Simulation summary

- tetragonal CaC2, -1.5% [110] uniaxial strain: PBEsol+D3 E_strain 1.238 meV per atom, axial stress under uniaxial loading (tensile positive) -1.796 GPa
- zinc-blende AlP, (110) in-plane biaxial strain of +1.6%: GFN1-xTB (tight binding) E_strain 4.618 meV per atom, half-trace of the in-plane stress tensor (compression negative) 2.124 GPa
- TiW2Al (space group #123): AM05 DOS near E_F (about ±0.2 eV) 0.674 states/eV per atom, mean Fermi speed 4.194 10⁵ m/s
- rutile OsO2: PET-OMAD-S (machine-learned potential) lowest ω_opt(Γ) (< 0 if imaginary) 154.1 1/cm
- hcp Cd, +1.6% strain along the [0001] axis, no transverse cell relaxation: r2SCAN meta-GGA (remark: without LO-TO splitting) highest Γ-point phonon frequency 78 1/cm
- Ti2MoCN2 (space group #107): GGA-PBE DOS near E_F (about ±0.2 eV) 0.436 states/eV per atom
- Zn2STe (space group #115), +3% equibiaxial strain in (001), other strain components zero: Stillinger-Weber (force field) E_strain 25.90 meV per atom, half-trace of the in-plane stress tensor (compression negative) 5.166 GPa
- rock-salt TiN (space group #225), +2.4% [111] uniaxial strain: GGA-PBEsol ρλ figure of merit for basal-plane transport 5.848 10⁻¹⁶ Ω m², ρλ product along [001] 6.322 10⁻¹⁶ Ω m², E_strain 6.863 meV per atom, axial stress under uniaxial loading (tensile positive) 9.998 GPa
- HfNbSi (space group #156): PET-MAD-S 1.6 (machine-learned potential) elastic stiffness c44 75.78 GPa, ν_H 0.340, isotropic aggregate V_P 4.663 km/s, S-wave velocity of the polycrystalline material 2.295 km/s, Debye temperature from elastic wave velocities 287.6 K
- MgZnO2 (space group #123), shear strain of +1.5% between the [001] and [100] directions: GGA-PBEsol bulk modulus 173 GPa
- 2H-LiNbS2 (space group P63/mmc), at 12 GPa: PET-OMat-S (machine-learned potential) atomic volume 14.2 Å3/atom [experiment: LiNbS2 (P63/mmc) at ambient pressure: volume = 15.49 Å³/atom (diffraction)]
- TaTiC2 (space group P4/mmm), 1 + 1 superlattice: GGA-PBEsol room-temperature resistivity 13.6 μΩ·cm